{"compound": "D023 Pd3Mn", "space_group": "I4/mmm", "system": "-1% (100) biaxial strain", "method": "DFT (PBEsol)", "volume [Å³/atom]": 14.3, "experiment": "unstrained Pd3Mn (I4/mmm): volume = 14.83 Å³/atom (diffraction)"}
{"compound": "TiCuInCl6", "space_group": "P312", "system": "-1.5% (0001) biaxial strain", "method": "HSE06 hybrid DFT", "lattice constant a [Å]": 6.354, "lattice constant c [Å]": 7.041, "density [g/cm³]": 2.961, "mean distance to the nearest neighbour [Å]": 2.457, "shortest distance from Cu to its first shell of neighbours [Å]": 2.528, "longest distance from Cu to its first shell of neighbours [Å]": 2.528}
{"compound": "SnGeBi4Te8", "space_group": "Cm", "method": "vdW-DF-C09", "volume [Å³/atom]": 32.6}
{"compound": "Ag5ZrMg4", "space_group": "P4/mmm", "system": "-1% (110) biaxial strain", "method": "DFT (PBEsol)", "volume [Å³/atom]": 17.7}